First-principles data

1. rhombohedral strontium yttrium oxide Sr3Y4O9 (#155): an optimally tuned hybrid with spin-orbit coupling theoretical energy gap 5.83 eV
2. monoclinic holmium magnesium sulfide Ho4MgS7 (#8): HSE06 (remark: 4f levels left out) theoretical energy gap 1.73 eV
3. monoclinic scandium digermanate (#14): r²SCAN theoretical energy gap 4.96 eV
4. zirconium nickel stannide half-Heusler: HSE06 theoretical energy gap 0.59 eV [observed: band gap 0.45 eV (half-Heusler, single crystal, optical reflectivity with Kramers-Kronig analysis)]
5. CaZn2 (Imma): r²SCAN theoretical energy gap 0.00 eV
6. hexagonal strontium indium arsenide SrIn2As2 (#194), start: HSE06: GW (G0W0 from HSE06) theoretical energy gap 0.43 eV
7. Cu2BS3 (Cmc21): HSE06 theoretical energy gap 0.00 eV
8. tetragonal CuBCl4 (#112): DD-r2SCANH with spin-orbit coupling theoretical energy gap 6.96 eV
9. tetragonal strontium molybdate(VI): HSE06 theoretical energy gap 5.22 eV
10. trigonal LiGeSbTe3 (#156): HSE06 theoretical energy gap 1.12 eV
11. Th3P4-type trihafnium tetranitride: r²SCAN theoretical energy gap 1.36 eV [observed: band gap 1.8 eV (at an unstated temperature, by x-ray absorption and emission)]
12. monoclinic rubidium lanthanum tungstate (#12): HSE06 theoretical energy gap 5.28 eV
13. RbNa2NbO4 (I-42m): DD-RSH-CAM with spin-orbit coupling theoretical energy gap 8.06 eV
14. MgCN2 (R-3m): GW (G0W0 from r2SCAN) theoretical energy gap 6.80 eV
15. PbAl4O7 (Pmn21): DD-r2SCANH with spin-orbit coupling theoretical energy gap 6.41 eV
16. r-boron monosulfide: HSE06 theoretical energy gap 2.94 eV [observed: band gap 3.1 eV (rhombohedral layered r-BS, powder, 300 K, UV-visible absorption spectroscopy)]
17. orthorhombic Bi2GeO5 (#36): G0W0 with spin-orbit coupling theoretical energy gap 3.85 eV [observed: Bi2GeO5 (orthorhombic, Cmc21): optical gap 3.35 eV (powder, nanostructure, from absorption edge near 370 nm, nanosheet microflowers, UV-vis diffuse reflectance)]
18. hexagonal magnesium indium bromide MgInBr3 (#194): HSE06 theoretical energy gap 4.14 eV
19. zircon-type ScPO4 (I41/amd): HSE06 theoretical energy gap 6.70 eV [observed: band gap 7.2 eV]
20. orthorhombic Li2B2S5 (#63), start: r²SCAN: GW (G0W0 from r2SCAN) theoretical energy gap 4.35 eV
21. orthorhombic calcium cadmium oxide Ca3CdO4 (#65): r2SCANh theoretical energy gap 4.14 eV
22. monoclinic Ge2SeS (#11): r2SCAN+rVV10 theoretical energy gap 1.18 eV [observed: Ge2SeS (alloy, Pnma): band gap 1.28 eV (optical absorption)]
23. scheelite-type samarium(III) arsenate: HSE06 (remark: 4f levels left out) theoretical energy gap 6.17 eV
24. orthorhombic magnesium zinc oxide Mg3ZnO4 (#31): HSE06 theoretical energy gap 4.52 eV